DFT results

| Formula | Space group | System | lab value | Theory | Remark | Result |
|---|---|---|---|---|---|---|
| ordered In0.25Ga0.75N | Pm, monoclinic | - | In0.25Ga0.75N (alloy, wurtzite, P63mc): band gap = 2.71 eV (film, spectroscopic ellipsometry) | PBE0@PBE | - | calculated energy gap 2.60 eV |
| Ga3As2Sb | I-4m2 | - | - | PET-OMAD-S (machine-learned potential) | - | elastic modulus C44 44.31 GPa; Poisson's ratio νH in the Hill approximation 0.253; HV (empirical estimate) 5.116 GPa; polycrystalline longitudinal sound velocity 4.346 km/s; transverse sound velocity vt of the polycrystalline aggregate 2.501 km/s; elastic-constant Debye temperature TD 284.4 K |
| famatinite Cu3SbS4 | I-42m | +1.5% biaxial strain in the (001) plane | unstrained Cu3SbS4 (I-42m): volume = 19.49 Å³/atom (diffraction) | LDA | - | cell volume per atom 18.8 A^3/atom |
| ordered Sn0.125Si0.375Ge0.5 | P3m1, trigonal | +3.6% equibiaxial strain in (0001) | - | PBE | - | out-of-plane strain ε⊥ for the (0001) orientation -0.831 % |
| ordered W0.5Mo0.5 | Cmme, orthorhombic | 6 GPa | - | PBE | - | DOS near EF (about ±0.2 eV) 0.546 states/eV per atom; average band velocity magnitude at EF 7.492 10⁵ m/s |
| InI | Cmcm | at 3 GPa | - | PBEsol | - | calculated energy gap 0.59 eV |
| Mg5ZnS6 | C2/m, monoclinic | [100] axis strained uniaxially by +2% | - | r2SCAN | - | electron effective mass 0.42 m₀ |
| BaSrO20 | P422 | +1% uniaxial strain along [110] | - | LDA | - | DOS near EF (about ±0.4 eV) 0.588 states/eV per atom |
| FeNiSi | Pnma, orthorhombic | - | - | PBE | - | net spin moment 0.59 μB/atom |
| Li4AlGa3O8 | P1, triclinic | - | - | HSE06@PBE | - | calculated Eg (direct) 5.454 eV |
| PbSi2N4 | Pm | at 10 GPa | - | PBEsol | doubtful | harmonic average of the effective mass of holes over crystal directions 0.913 m₀ |
| CaZnO2 | P3m1, trigonal | +2% equibiaxial strain in (0001) | - | rigid-ion Morse (force field) | - | cell volume per atom 11.5 A^3/atom |
| CdP2 | I4122 | - | - | GLLB-SC | - | electron effective mass 0.31 m₀ |
| C15 CaPt2 | Fd-3m | - | - | PBEsol | doubtful: it includes the strain energy of another functional's geometry | formation energy per atom -0.92 eV atom⁻¹ |
| antifluorite Rh2P | - | - | - | MACE-MPA-0 (machine-learned potential) | - | polycrystalline longitudinal sound velocity 6.285 km/s; transverse sound velocity vt of the polycrystalline aggregate 3.291 km/s; elastic-constant Debye temperature TD 454.4 K |
| TiMo3N4 | P2/m | - | - | r2SCAN | - | cell volume per atom 9.9 A^3/atom |
| SrSn2Sb2 | P-3m1, trigonal | - | - | PBE | - | DOS near EF (about ±0.2 eV) 0.519 states/eV per atom |
| Sn2Sc2Se5 | Cm | - | - | PET-OMat-S (machine-learned potential) | - | G_VRH 21.84 GPa; isotropic Young's modulus in the Voigt–Reuss–Hill (VRH) scheme 55.57 GPa; Poisson's ratio νH in the Hill approximation 0.272; polycrystalline longitudinal sound velocity 3.741 km/s; transverse sound velocity vt of the polycrystalline aggregate 2.094 km/s; elastic-constant Debye temperature TD 232.0 K |
| rocksalt BiSe | - | - | - | PBE+D3(BJ) | - | DOS near EF (about ±0.2 eV) 0.728 states/eV per atom; average band velocity magnitude at EF 9.801 10⁵ m/s; relative energy vs. the P-3m1 polymorph 141.6 meV/atom |
| Mg3BiH3 | Pm-3m, cubic | - | - | PBEsol | - | electron effective mass 0.20 m₀ |
| Ag2InTaO5 | P4mm, tetragonal | - | - | CHGNet 0.3.0 (machine-learned potential) | without LO-TO splitting | ω_max(Γ) 819 cm^-1 |
| Lu3In2As5 | C2/m, monoclinic | - | - | LDA | - | cell volume per atom 22.1 A^3/atom |
| ordered RuGe0.5Si0.5 | P2_1, monoclinic | [001] axis strained uniaxially by -0.8% | - | PET-OMAD-S (machine-learned potential) | - | cell volume per atom 13.4 A^3/atom |
| TiBr3 | - | two-dimensional (2D) nanosheet, ε = +1.5% along the shortest lattice translation, zero transverse strain | - | PBEsol | - | calculated energy gap 0.00 eV |
| BiSbI6 | - | two-dimensional (2D) nanosheet | - | WC | - | ionization energy 6.18 eV |
| GaScAlN3 | I4mm, tetragonal | - | - | PET-OMat-S (machine-learned potential) | - | formation energy per atom -1.01 eV atom⁻¹ |
| rock-salt VC | Fm-3m | at 15 GPa | - | LDA | - | DOS near EF (about ±0.2 eV) 0.501 states/eV per atom; average band velocity magnitude at EF 5.091 10⁵ m/s |
| Al3Ga3N4As2 | P3m1 | +0.8% biaxial strain in the (0001) plane | - | PBEsol | - | DOS near EF (about ±0.4 eV) 0.132 states/eV per atom; energy difference ΔE with respect to the unstrained lattice 0.994 meV/atom; average in-plane stress (tensile positive) 1.652 GPa |
| Sr3Nb2ZrO9 | P-3m1, trigonal | - | - | SevenNet-l3i5 (machine-learned potential) | - | G_VRH 64.59 GPa; isotropic Young's modulus in the Voigt–Reuss–Hill (VRH) scheme 171.4 GPa; elastic modulus C11 247.5 GPa; elastic modulus C12 113.0 GPa; elastic modulus C13 134.0 GPa; elastic modulus C33 227.4 GPa |
| CdAs2 | Pna2_1, orthorhombic | - | CdAs2 (I4122): band gap = 1.0 eV (298 K) | HSE06@PBE | - | calculated energy gap 1.32 eV |
| RhPb2 | I4/mcm, tetragonal | - | volume = 21.64 Å³/atom (diffraction) | SevenNet-l3i5 (machine-learned potential) | - | cell volume per atom 23.0 A^3/atom |
| zircon-type GdAsO4 | - | - | - | PBE+U | - | formation energy per atom -2.81 eV atom⁻¹ |